Calculated properties

antifluorite Li2Te [Fm-3m] by PW91 → calculated band gap Eg 2.48 eV
As2CaMg2 [#164], at 4 GPa by HSE06@PBE → calculated band gap Eg 1.82 eV
PbTiO3 [P4mm], at 8 GPa by HSEsol → calculated band gap Eg 2.65 eV
rutile stannic oxide by GW (G₀W₀@PBE) → calculated band gap Eg 2.28 eV [measured: band gap 3.7 eV (rutile, 0 K)]
wurtzite boron nitride, at 3 GPa by non-SCC DFTB (tight binding) → calculated band gap Eg 8.92 eV [measured: BN (phase not stated) at ambient pressure: band gap 6.4 eV (300 K, indirect)]
calcium acetylide [#139], at 15 GPa by GW (G₀W₀@PBE) → calculated band gap Eg 1.90 eV
6H-carborundum, +0.8% uniaxial strain along [0001] by PBE0@PBE → calculated band gap Eg 3.53 eV [measured: unstrained SiC (6H, P63mc): band gap 3.03 eV]
AgLa [#221] by r2SCAN meta-GGA → calculated band gap Eg 0.00 eV [measured: band gap 0 eV (a metal, no gap)]
β-lithium aluminide [#227], +2% biaxial strain in the (001) plane, other dimensions held by DFT (PBEsol) → calculated band gap Eg 0.00 eV [measured: unstrained LiAl (NaTl type, Fd-3m): band gap 0 eV (metallic, no gap)]
Ni2In-type dimagnesium stannide [#194] by DFT (PBE) → calculated band gap Eg 0.00 eV [measured: Mg2Sn (Fm-3m): band gap 0.2 eV]
GaIn2N3 [#164], +3% biaxial strain in the (0001) plane by PBE+D3 → calculated band gap Eg 0.00 eV
antifluorite disodium telluride by DFT-LDA → calculated band gap Eg 1.90 eV
CsCl-type ruthenium monosilicide [#221], -1.5% uniaxial strain along [110] by DFT (PBEsol) → calculated band gap Eg 0.00 eV [measured: unstrained RuSi (P213): band gap 0.31 eV (activated resistivity)]
galena (lead sulphide) [#225] by HSE06 hybrid DFT → calculated band gap Eg 0.85 eV [measured: band gap 0.39 eV (300 K)]
Ru4TiAl3 [Im-3m] by r2SCAN meta-GGA → calculated band gap Eg 0.00 eV
cubic K3Sb [Fm-3m] by GW (G₀W₀@PBEsol) → calculated band gap Eg 1.50 eV [measured: band gap 1.4 eV (cubic, p-type)]